Computed values

rhombohedral platinum telluride (PtTe) (space group R-3m) by r²SCAN+D4 -> incompressibility 65 GPa
cubic indium molybdenum nitride (In2MoN4) (space group Fd-3m) by r²SCAN+rVV10 -> incompressibility 202 GPa
rhombohedral MgAl2SiO6 (space group R3) by r2SCAN meta-GGA -> incompressibility 244 GPa
rhombohedral LiSc2HfO2N2 (space group R-3m) by r²SCAN+rVV10 -> incompressibility 161 GPa
PbZr4S7 (space group R-3m) by r²SCAN+rVV10 -> incompressibility 46 GPa
tetragonal calcium copper oxide (CaCuO2) (space group P4/mmm) by r²SCAN+U -> incompressibility 136 GPa; vs experiment: bulk modulus = 96 GPa
monoclinic Ca3Ta2Nb2O8F2 (space group P2_1/m) by r2SCAN meta-GGA -> incompressibility 149 GPa
trigonal lithium copper silicide (Li5Cu2Si2) (space group P-3m1) by r2SCAN meta-GGA -> incompressibility 48 GPa
monoclinic bilayer lanthanum nickelate (space group P2_1/m) by r²SCAN+U -> incompressibility 151 GPa; vs experiment: La3Ni2O7 (bilayer Ruddlesden-Popper (2222), Cmcm): bulk modulus = 143.6 GPa (single crystal, high-pressure single-crystal XRD)
rhombohedral aluminum selenide (Al5Se8) (space group R-3m) by r²SCAN+rVV10 -> incompressibility 56 GPa
LaInTe (space group P4/nmm) by r²SCAN+rVV10 -> incompressibility 51 GPa
K2BaYSe3Br (space group P21/m) by r2SCAN meta-GGA -> incompressibility 30 GPa
rhombohedral scandia (space group R-3c) by r2SCAN meta-GGA -> incompressibility 189 GPa; vs experiment: Sc2O3 (Ia-3): bulk modulus = 154 GPa
tetragonal BeGa2GeN4 (space group I-4) by r²SCAN+rVV10 -> incompressibility 205 GPa
Mg2SiTe4 (space group I-4) by r2SCAN meta-GGA -> incompressibility 28 GPa
triclinic MnSi3P5 (space group P1) by r2SCAN meta-GGA -> incompressibility 121 GPa
tetragonal intermetallic LiAl3 (space group I4/mmm) by r2SCAN meta-GGA -> incompressibility 68 GPa
2H-LiNbS2 by r²SCAN+rVV10 -> incompressibility 90 GPa
orthorhombic intermetallic NbW3 (space group Immm) by r2SCAN meta-GGA -> incompressibility 281 GPa
hexagonal sodium tungsten telluride (NaW3Te3) (space group P6_3/m) by r²SCAN+rVV10 -> incompressibility 43 GPa
orthorhombic Cu2SiO3 (space group Pmmn) by r²SCAN+U+rVV10 -> incompressibility 132 GPa
rock-salt AgCl (space group Fm-3m) by r²SCAN+rVV10 -> incompressibility 56 GPa; vs experiment: bulk modulus = 44 GPa (adiabatic)
rhombohedral germanium monosulfide (space group R-3m) by r²SCAN+D4 -> incompressibility 33 GPa; vs experiment: GeS (alpha-SnS type, Pnma): bulk modulus = 40.7 GPa
orthorhombic calcium nickel oxide (CaNiO3) (space group Cmcm) by r2SCAN meta-GGA -> incompressibility 176 GPa
orthorhombic cesium indium antimonide (Cs2InSb2) (space group Cmcm) by r²SCAN+rVV10 -> incompressibility 13 GPa
Ti4AlSiN2 (space group Amm2) by r2SCAN meta-GGA -> incompressibility 175 GPa
Ra2FeWO6 (space group I4/mmm) by r²SCAN+U -> incompressibility 127 GPa
cubic tantalum iron arsenide (TaFeAs) (space group F-43m) by r2SCAN meta-GGA -> incompressibility 213 GPa
LiMg8Cu8Sn4Ge4 (space group F-43m) by r²SCAN+rVV10 -> incompressibility 79 GPa
monoclinic lutetium bismuth titanium oxide (Lu2Bi2Ti3O12) (space group P2_1/c) by r²SCAN+U -> incompressibility 135 GPa
trigonal Te3S (space group P3_121) by r²SCAN+rVV10 -> incompressibility 23 GPa
CdAlSiAs3 (space group P31) by r2SCAN meta-GGA -> incompressibility 69 GPa